Calculated properties

compound, space group, system, experiment, method, result
WMoO₆, P4/n, -, -, DFT-PBEsol, calculated electronic band gap 0.5 eV
hexagonal chromium disilicide, -, -, smallest direct gap = 0.67 eV (optical absorption), DFT-PBE, "calculated direct gap E_g,dir 0.518 eV"
InBP₂, R3m, +1.2% isotropic strain within the (0001) plane, -, DFT-PBE, ΔE vs. the undeformed cell 2.187 meV atom⁻¹; half-trace of the in-plane stress tensor (compression negative) 1.670 GPa
CrNbS₄, -, "atomically thin sheet, lattice parameters set to CrNbSe₄ values", -, HSE03, largest local spin magnetic moment μ_spin 3.042 Bohr magnetons
Rb₂DyCuCl₆, Fm3̄m, -, -, DFT-r2SCAN, total magnetic moment per atom 0.5 μ_B/atom
Pb3SnTe4, P4/mmm, -, -, GFN1-xTB (tight binding), mean atomic volume 29 Å^3/atom
GeSi₄, R3̄m, -, -, DFT (LDA), E_form 0.0 eV/atom
zinc-blende CuCl, F-43m, -, band gap = 3.4 eV, GW (G0W0 from PBE), calculated electronic band gap 1.2 eV
body-centered cubic silver, -, -, -, WC+SOC, density of electronic states g(E) within roughly 0.2 eV on either side of the Fermi level 0.293 states/eV per atom; average Fermi velocity 13.59 10⁵ m/s
K₅Cl₄I, P4/mmm, -, -, DFT-PBE, E_form -1.8 eV/atom
fcc lithium metal, -, -, "Li (bcc, Im-3m): Poisson's ratio = 0.36", optB88-vdW, elastic modulus C44 13.42 GPa; polycrystalline Poisson's ratio ν (Hill average) 0.324
tiemannite (mercury selenide), -, -, Debye temperature = 151 K, PET-MAD-S 1.6+D3(BJ) (machine-learned potential), v_L (polycrystal) 2.837 km s⁻¹; isotropic aggregate V_S 1.214 km s⁻¹; Debye temperature from elastic constants 132.5 K